Computed values

InGaAl2Sb4 (P3m1) by DFT (PBEsol) → mean atomic volume 30.4 A^3/atom
Pb2HfTiO6 (P4mm, No. 99), +0.8% (110) biaxial strain by DFT (PBEsol) → calculated smallest valence-to-conduction band gap at the same k-point 2.742 eV
titanium monosilicide (Cmmm, No. 65), uniaxial strain ε = -1.6% along [001] by DFT (PBE) → longest Ti bond length in the first coordination shell 2.837 angstrom, mean lateral strain ε_lat 0.658 %
scandium aluminate (R3, No. 146) by DFT (PBE) → mean atomic volume 10.6 A^3/atom [measured: ScAlO3 (Pnma): volume = 9.30 Å³/atom (293 K, diffraction)]